DFT results

TlPb₂BrCl₄ (C2/m) / r²SCAN+rVV10 / volume per atom 28.6 Å3/atom
Au₈Zn₂Ge (Cm) / DFT-r2SCAN / volume per atom 17.4 Å3/atom
LaUBe₂₆ (F432) / DFT-r2SCAN / volume per atom 9.8 Å3/atom
Li2AgMnCl6 (P1) / r²SCAN+U / volume per atom 20.8 Å3/atom
Ni6In2AlSn3 (Pmm2) / DFT-r2SCAN / volume per atom 16.4 Å3/atom
Li2AgScI6 (R3) / r²SCAN+rVV10 / volume per atom 31.6 Å3/atom
KLuAgTe₃ (P2₁/m) / r²SCAN+rVV10 / volume per atom 32.2 Å3/atom
Ba₂Sr₂Sb₂O (I4/mmm) / r²SCAN+rVV10 / volume per atom 32.7 Å3/atom
Sc₅IrBi₂ (Pnma) / DFT-r2SCAN / volume per atom 23.4 Å3/atom
AcCoOsO₆ (P312) / r²SCAN+U / volume per atom 13.3 Å3/atom
Sr₂LaAu (Amm2) / DFT-r2SCAN / volume per atom 42.3 Å3/atom
SrCaPd₅As₂ (P4/mmm) / DFT-r2SCAN / volume per atom 18.9 Å3/atom
Mn₂₄Fe₅ (Fmm2) / DFT-r2SCAN / volume per atom 13.7 Å3/atom
RaSn₅Br₁₂ (C2/m) / r²SCAN+rVV10 / volume per atom 35.2 Å3/atom
Cs₃CeSb₂Te₆ (C2/m) / r²SCAN+rVV10 / volume per atom 40.1 Å3/atom
SrCrO₄ (strontium chromate) (I4₁/amd) / DFT-r2SCAN / volume per atom 15.4 Å3/atom; vs experimental value: SrCrO4 (P21/c): volume 14.26 Å³/atom (diffraction)